{"compound": "chalcopyrite SnZnAs2", "method": "DFT-r2SCAN", "cell volume per atom [Å3/atom]": 25.3, "lab value": "volume = 25.04 Å³/atom (diffraction)"}
{"compound": "Ga4InP3As2", "space_group": "I-4m2, #119", "method": "PET-MAD-S 1.6 (machine-learned potential)", "remark": "without LO-TO splitting", "maximum zone-center phonon frequency (no LO-TO splitting) [cm^-1]": 367}
{"compound": "Hf4CN2", "space_group": "I4/mmm, #139", "method": "DFT-PBEsol", "remark": "without LO-TO splitting", "maximum zone-center phonon frequency (no LO-TO splitting) [cm^-1]": 656}
{"compound": "A15 AuV3", "space_group": "Pm-3n, #223", "system": "(001) biaxial strain, ε∥ = +2.4%, ε⊥ = 0", "method": "DFT-PBEsol", "strain energy Es [meV per atom]": 23.48, "average in-plane normal stress (+ tensile, − compressive) [GPa]": 10.59}
{"compound": "CeLiS2", "space_group": "R-3m, #166", "method": "HSE03", "net magnetization [μB per atom]": 0.25}
{"compound": "HfPdAl2", "space_group": "P4/mmm", "method": "DFT-PBEsol", "direction-averaged ρλ [10⁻¹⁶ Ω m²]": 11.83, "in-plane ρ0 × λ (⊥ c) [10⁻¹⁶ Ω m²]": 11.83, "out-of-plane (c-axis) ρλ product [10⁻¹⁶ Ω m²]": 11.82, "polycrystalline Poisson's ratio ν (Hill average)": 0.283, "longitudinal wave velocity of the polycrystalline aggregate [km s⁻¹]": 5.177, "transverse acoustic velocity vT in polycrystalline form [km s⁻¹]": 2.848}
{"compound": "V2TaSn", "space_group": "Cmcm", "method": "PET-OMat-S (machine-learned potential)", "cell volume per atom [Å3/atom]": 16.5}
{"compound": "MgZrPd2", "space_group": "Fm-3m", "method": "rSCAN", "cell volume per atom [Å3/atom]": 17.3}
{"compound": "NbV3Ta2", "space_group": "R-3m, #166", "method": "DFT-r2SCAN", "electrical resistivity at 300 K [μΩ cm]": 75.2}
{"compound": "hexagonal Al4SiC4", "system": "+0.75% biaxial strain parallel to (0001)", "method": "DFT-HSE06", "strain perpendicular to the (0001) plane [%]": -0.203}
{"compound": "Ge5Sb3", "space_group": "Pm-3m, #221", "method": "LAK", "calculated VBM–CBM gap [eV]": 0.00}
{"compound": "ZnMg4S2Te2Se", "space_group": "Cm, #8", "method": "BEEF-vdW", "cell volume per atom [Å3/atom]": 27.4}
{"compound": "α-cristobalite SiO2", "method": "DFT-HSE06", "calculated VBM–CBM gap [eV]": 7.34, "lab value": "SiO2 (α-quartz, P3121): band gap = 8.9 eV"}
{"compound": "La2PtSe", "space_group": "R-3m", "method": "DFT-PBEsol", "lowest optical phonon frequency at Γ (imaginary shown as negative) [cm^-1]": 75.53}
{"compound": "Sn2V5Hf", "space_group": "P-4m2, #115", "method": "PET-OMat-S (machine-learned potential)", "G_Hill [GPa]": 20.82, "aggregate Young's modulus Y (VRH) [GPa]": 59.28, "elastic stiffness c11 [GPa]": 218.0, "elastic stiffness c12 [GPa]": 85.94, "elastic stiffness c13 [GPa]": 87.68, "elastic stiffness c33 [GPa]": 204.2}
{"compound": "K2SeI4", "space_group": "I4/mmm, #139", "method": "DFT (LDA)", "remark": "without LO-TO splitting", "maximum zone-center phonon frequency (no LO-TO splitting) [cm^-1]": 160}
{"compound": "ZnSiN2", "space_group": "R-3m, #166", "system": "+1.6% strain applied along the [0001] axis", "method": "HSE06@PBE", "calculated minimum direct band gap [eV]": 4.244}
{"compound": "Al2NP", "space_group": "P3m1, #156", "system": "+0.8% biaxial strain parallel to (11-20)", "method": "DFT-PBEsol", "cell volume per atom [Å3/atom]": 15.1}
{"compound": "CuIn", "space_group": "P63/mmc, #194", "system": "at p = 20 GPa", "method": "DFT (LDA)", "cell volume per atom [Å3/atom]": 15.4}
{"compound": "Na2RbBN2", "space_group": "I4/mmm, #139", "method": "rev-vdW-DF2", "calculated minimum direct band gap [eV]": 2.476}
{"compound": "InLa3Ag2", "space_group": "P4/mmm, #123", "system": "in the Mg2La3In lattice", "method": "DFT-HSE06", "calculated VBM–CBM gap [eV]": 0.00}
{"compound": "GaAuMgSr", "space_group": "R3m, #160", "method": "HSE12", "cell volume per atom [Å3/atom]": 25.9}
{"compound": "B4 ZnO", "system": "+1.6% biaxial strain parallel to (10-10)", "method": "Tersoff (force field)", "strain energy Es [meV per atom]": 4.188, "average in-plane normal stress (+ tensile, − compressive) [GPa]": 3.617}
{"compound": "2H-NiBaO3", "space_group": "P63/mmc, #194", "system": "-2% strain applied along the [0001] axis", "method": "SevenNet-0 (machine-learned potential)", "cell volume per atom [Å3/atom]": 13.5, "lab value": "unstrained NiBaO3 (P63/mmc): volume = 13.20 Å³/atom (diffraction)"}
{"compound": "Rh2PdZn3", "space_group": "P4/mmm", "method": "DFT-HSE06", "density of states N(E) averaged over approximately EF ± 0.2 eV [states/eV per atom]": 0.290}
{"compound": "CuCa2N2", "space_group": "I4/mmm, #139", "method": "DFT-PBEsol", "electrical resistivity at 300 K [μΩ cm]": 25.9}
{"compound": "Au4Ag4Ge", "space_group": "I4/mmm, #139", "method": "MACE-MPA-0 (machine-learned potential)", "G_Hill [GPa]": 17.58, "aggregate Young's modulus Y (VRH) [GPa]": 49.65, "elastic stiffness c11 [GPa]": 134.2, "elastic stiffness c12 [GPa]": 67.20, "elastic stiffness c13 [GPa]": 84.33, "elastic stiffness c33 [GPa]": 109.4}
{"compound": "Ir6Zr2HfSc3", "space_group": "C2/m, #12", "method": "HISS", "density of states N(E) averaged over approximately EF ± 0.4 eV [states/eV per atom]": 0.268, "mixing enthalpy with respect to Cmmm ScHfIr2 and Cmmm ScZrIr2 [meV per atom]": 0.326}
{"compound": "α-GeTe", "system": "-0.5% biaxial strain parallel to (0001)", "method": "DFT-HSE06", "calculated minimum direct band gap [eV]": 1.093}
{"compound": "CdMgSSe", "space_group": "P3m1, #156", "method": "GW (G₀W₀@r²SCAN)", "calculated VBM–CBM gap [eV]": 2.53}
{"compound": "YInO2", "space_group": "P63/mmc, #194", "method": "DFT-HSE06", "calculated VBM–CBM gap [eV]": 0.00}
{"compound": "ZrHfB4", "space_group": "Pmma, #51", "system": "superlattice with 2/2 periodicity", "method": "DFT-PBEsol", "cell volume per atom [Å3/atom]": 9.9}